rev-vdW-DF2 predicts that GeReSe₄ (space group P3m1) (external pressure of 1.5 GPa) has a net magnetization of 0.11 μB/atom.
In the lab, Zn0.5Fe2.5O4 (alloy, spinel, Fd-3m) shows a saturation moment per atom of 0.829 μB. rSCAN gives ZnFe₅O₈ (space group F4̄3m) a net magnetization of 1.00 μB/atom.
DFT (PBE) gives Al₈Mn₄Lu (space group I4/mmm) a net magnetization of 0.00 μB/atom.
BLYP predicts that a 2D sheet of SnVS₄ has a net magnetization of 0.12 μB/atom.
DFT (LDA) gives MnMgPCl (space group R3m) (remark: not the ground state) a net magnetization of 0.79 μB/atom.
DFT (PBEsol) predicts that Nb2WCrN4 (space group Amm2) (+2% biaxial strain in the (001) plane) has a net magnetization of 0.20 μB/atom.
Measurements on unstrained Fe3C (cementite, Pnma) find a saturation moment per atom of 1.2 μB (291 K, average per Fe atom at 18 C). DFT (PBE) gives cementite (iron carbide) (space group Pnma) (-2% axial strain in the [001] direction) a net magnetization of 1.39 μB/atom.
DFT (PBEsol) gives AlNiRhFe (space group Pmmm) a net magnetization of 0.93 μB/atom.
DFT (PBEsol) gives Ni₂PrB₂C (space group I4/mmm) a net magnetization of 0.35 μB/atom.
DFT (PBE) gives VCrO₃ (space group R32) (under biaxial strain of -1% in the (0001) plane) a net magnetization of 0.00 μB/atom.
PBE+U predicts that CrTl₂I₆O₁₈ (space group R3̄) has a net magnetization of 0.07 μB/atom.
DFT (PBE) predicts that Bi₂Mn₂Ba (space group I4/mmm) (under biaxial strain of +1.2% in the (100) plane) has a net magnetization of 0.00 μB/atom.
PBE+U predicts that CoSc₂Ba₂O₆ (space group Fmmm) has a net magnetization of 0.27 μB/atom.
DFT (r2SCAN) predicts that ZrMnO₃ (space group R3c) ((0001) in-plane biaxial strain of -3%, no out-of-plane cell relaxation) has a net magnetization of 0.00 μB/atom.
DFT (PBE) gives ZrNiLi₂O₄ (space group C2/m) (-2.4% axial strain in the [010] direction) a net magnetization of 0.25 μB/atom.
DFT (r2SCAN) gives Ga₂FeTe₄ (space group P4̄2m) (under biaxial strain of +1% in the (001) plane) (remark: not the ground state) a net magnetization of 0.57 μB/atom.
hybrid DFT (HSE06) gives Mn₂SeTe (space group P2/m) (+3% axial strain in the [001] direction) a net magnetization of 0.00 μB/atom.
DFT (PBE) predicts that CrLaKO₄ (space group Cmcm) (Amm2 ordering, 78% unlike pairs) has a net magnetization of 0.28 μB/atom.
DFT (LDA) predicts that dimanganese arsenide (space group P4/nmm) (uniaxial ε_[110] = +2.4%, ε⊥ = 0) has a net magnetization of 1.69 μB/atom.
DFT (PBEsol) predicts that Co₇Fe (space group P6̄m2) (under biaxial strain of +1.6% in the (0001) plane) has a net magnetization of 1.65 μB/atom.
Experimentally, unstrained Ba2FeMoO6 (Fm-3m) has a saturation moment per atom of 0.36 μB (powder, SQUID magnetometry). DFT (PBEsol) gives double perovskite barium ferromolybdate (space group Fm3̄m) (+1.5% axial strain in the [111] direction) a net magnetization of 0.40 μB/atom.
DFT (LDA) gives Fe₂Mn (space group C2/m) (uniaxial ε_[001] = +2.4%, ε⊥ = 0) a net magnetization of 0.00 μB/atom.
WC gives VSrAs₂ (space group P2₁/c) a net magnetization of 0.25 μB/atom.
DFT (PBE) gives NiVSi (space group F4̄3m) a net magnetization of 0.31 μB/atom.